In experiments on In (I4/mmm), the resistivity is 8.77 μΩ cm (295 K).
Q: What does PBEsol give for hcp In (P63/mmc)?
A: The electron-phonon resistivity at 300 K is 11 uOhm cm.

Task: estimate the PBEsol result for Ti2Ag2Cu2InAl (P-4m2).
Answer: electron-phonon resistivity at 300 K 25 uOhm cm

Q: What does PBEsol give for Ti2SbS (R3m)?
A: The electron-phonon resistivity at 300 K is 27 uOhm cm.

Task: estimate the PBEsol result for Ta2RuAl (Immm) (on the lattice of Mo2RuAl).
Answer: electron-phonon resistivity at 300 K 18 uOhm cm

Q: What does PBEsol give for Ni4AuCuSn2 (Amm2)?
A: The electron-phonon resistivity at 300 K is 14 uOhm cm.

Q: What does r2SCAN give for Ti2Nb2N3 (C2/m)?
A: The electron-phonon resistivity at 300 K is 50 uOhm cm.

Q: What does PBEsol give for TiTaAlC (P-3m1)?
A: The electron-phonon resistivity at 300 K is 17 uOhm cm.

Task: estimate the r2SCAN result for ZrMoP (P-62m).
Answer: electron-phonon resistivity at 300 K 54 uOhm cm

Task: estimate the r2SCAN result for ScTi2B6 (P6/mmm).
Answer: electron-phonon resistivity at 300 K 7 uOhm cm

Task: estimate the r2SCAN result for AgLaRu2Ge2 (P4mm) (remark: doubtful).
Answer: electron-phonon resistivity at 300 K 67 uOhm cm

Q: What does PBEsol give for ZrHfRu2 (P4/mmm) (on the lattice of ZrTaRu2)?
A: The electron-phonon resistivity at 300 K is 7 uOhm cm.

Q: What does PBEsol give for TiNbCN (R-3m)?
A: The electron-phonon resistivity at 300 K is 24 uOhm cm.

Task: estimate the r2SCAN result for PdMg5 (P-62m).
Answer: electron-phonon resistivity at 300 K 7 uOhm cm

When NiB (Cmcm) is measured, the resistivity is 50 μΩ cm (295 K).
Task: estimate the PBEsol result for nickel monoboride (Cmcm).
Answer: electron-phonon resistivity at 300 K 10 uOhm cm

Q: What does r2SCAN give for Ti4C2GeZn (P-6m2)?
A: The electron-phonon resistivity at 300 K is 25 uOhm cm.

Task: estimate the r2SCAN result for W2Ru5Al (Amm2).
Answer: electron-phonon resistivity at 300 K 52 uOhm cm

Q: What does r2SCAN give for InGa2 (R-3m)?
A: The electron-phonon resistivity at 300 K is 16 uOhm cm.

Q: What does PBEsol give for LaSc2S3 (P-3m1)?
A: The electron-phonon resistivity at 300 K is 22 uOhm cm.

Task: estimate the PBEsol result for NiAs-type TiAs (P63/mmc) (+4.5% shear strain between [11-20] and [1-100]).
Answer: electron-phonon resistivity at 300 K 38 uOhm cm

Task: estimate the r2SCAN result for Ta2V3Ge (R-3m).
Answer: electron-phonon resistivity at 300 K 73 uOhm cm

Task: estimate the r2SCAN result for Ti2TaC2 (C2/c).
Answer: electron-phonon resistivity at 300 K 23 uOhm cm

Task: estimate the PBEsol result for Zr4Cu (I4/mmm) (on the lattice of Zr4Ag).
Answer: electron-phonon resistivity at 300 K 70 uOhm cm

Q: What does PBEsol give for iridium monoboride (Cmcm) (on the lattice of NiB)?
A: The electron-phonon resistivity at 300 K is 24 uOhm cm.

Task: estimate the r2SCAN result for TaMoN2 (P321).
Answer: electron-phonon resistivity at 300 K 144 uOhm cm

Q: What does PBEsol give for BaCaZnCd (F-43m) (remark: doubtful)?
A: The electron-phonon resistivity at 300 K is 48 uOhm cm.

Q: What does PBEsol give for V4GaSiN2 (P-6m2)?
A: The electron-phonon resistivity at 300 K is 45 uOhm cm.

Task: estimate the PBEsol result for HfZrSn (I4mm) (on the lattice of HfNbSn).
Answer: electron-phonon resistivity at 300 K 43 uOhm cm

Task: estimate the PBEsol result for LaAl2SiSn (P3m1).
Answer: electron-phonon resistivity at 300 K 33 uOhm cm

Q: What does r2SCAN give for WVC2 (P-6)?
A: The electron-phonon resistivity at 300 K is 51 uOhm cm.

Q: What does r2SCAN give for Ni2AgIn3 (Cmmm)?
A: The electron-phonon resistivity at 300 K is 12 uOhm cm.

Q: What does PBEsol give for Pd2In3 (P-3m1)?
A: The electron-phonon resistivity at 300 K is 9 uOhm cm.

Q: What does r2SCAN give for Mo3As (Pm-3n) (on the lattice of Nb3As)?
A: The electron-phonon resistivity at 300 K is 47 uOhm cm.